LaIrSi (space group P213) / the RPA on formation and cohesion (on r2SCAN's orbitals) / formation energy by the RPA -0.92 eV per atom
LaCBr (space group C2/m, No. 12) / the RPA on formation and cohesion (on r2SCAN's orbitals) / formation energy by the RPA -1.24 eV per atom
TaRu (space group P2/m, No. 10) / the RPA on formation and cohesion (on r2SCAN's orbitals) / formation energy by the RPA -0.38 eV per atom / cohesive energy by the RPA 7.71 eV per atom
ScHS (space group P-6m2) / the RPA on formation and cohesion (on r2SCAN's orbitals) / formation energy by the RPA -1.54 eV per atom / cohesive energy by the RPA 4.54 eV per atom
Y2PtAs2 (space group P63mc, No. 186) / the RPA on formation and cohesion (on r2SCAN's orbitals) (remark: from grey As) / formation energy by the RPA -1.47 eV per atom
zirconium titanate (space group P2/c, No. 13) / the RPA on formation and cohesion (on r2SCAN's orbitals) (remark: from hcp Zr and hcp Ti) / formation energy by the RPA -3.45 eV per atom; vs experiment: ZrTiO4 (orthorhombic alpha-PbO2 type, disordered, Pbcn): formation enthalpy -2015 kJ/mol (powder, 298 K, oxide-melt solution calorimetry with tabulated oxide enthalpies)
cubic Laves phase CeNi2 / the RPA on formation and cohesion (on r2SCAN's orbitals) / formation energy by the RPA -0.32 eV per atom
Al5C3N (space group P63mc) / the RPA on formation and cohesion (on r2SCAN's orbitals) / formation energy by the RPA -0.54 eV per atom / cohesive energy by the RPA 5.23 eV per atom
alpha-anhydrous magnesium sulfate / the RPA on formation and cohesion (on r2SCAN's orbitals) / formation energy by the RPA -2.13 eV per atom / cohesive energy by the RPA 4.45 eV per atom; vs experiment: formation enthalpy -1284.9 kJ/mol (298 K); MgSO4 (phase not stated): cohesive energy 2708.1 kJ/mol, or 4.6779 eV per atom (enthalpy of atomisation at 298 K)
BeB2C2 (space group Pm, No. 6) / the RPA on formation and cohesion (on r2SCAN's orbitals) / formation energy by the RPA -0.16 eV per atom / cohesive energy by the RPA 5.88 eV per atom
wolframite-type magnesium molybdate (space group P2/c, No. 13) / the RPA on formation and cohesion (on r2SCAN's orbitals) / formation energy by the RPA -2.39 eV per atom / cohesive energy by the RPA 5.31 eV per atom; vs experiment: MgMoO4 (C2/m): formation enthalpy -1400 kJ/mol (298 K, Kubaschewski's thermochemical tables)
W6Ge (space group P4/nmm) / the RPA on formation and cohesion (on r2SCAN's orbitals) / formation energy by the RPA 0.05 eV per atom / cohesive energy by the RPA 7.73 eV per atom
SrNiF6 (space group R-3, No. 148) / the RPA on formation and cohesion (on r2SCAN's orbitals) / formation energy by the RPA -2.53 eV per atom / cohesive energy by the RPA 3.80 eV per atom
FePSe (space group P21/c, No. 14) / the RPA on formation and cohesion (on r2SCAN's orbitals) / formation energy by the RPA -0.48 eV per atom / cohesive energy by the RPA 3.79 eV per atom
Zr3Nb2Ge3 (space group C2/m, No. 12) / the RPA on formation and cohesion (on r2SCAN's orbitals) (remark: from hcp Zr) / formation energy by the RPA -0.73 eV per atom
Y4Rh7Ge6 (space group Im-3m, No. 229) / the RPA on formation and cohesion (on r2SCAN's orbitals) / formation energy by the RPA -1.02 eV per atom / cohesive energy by the RPA 5.72 eV per atom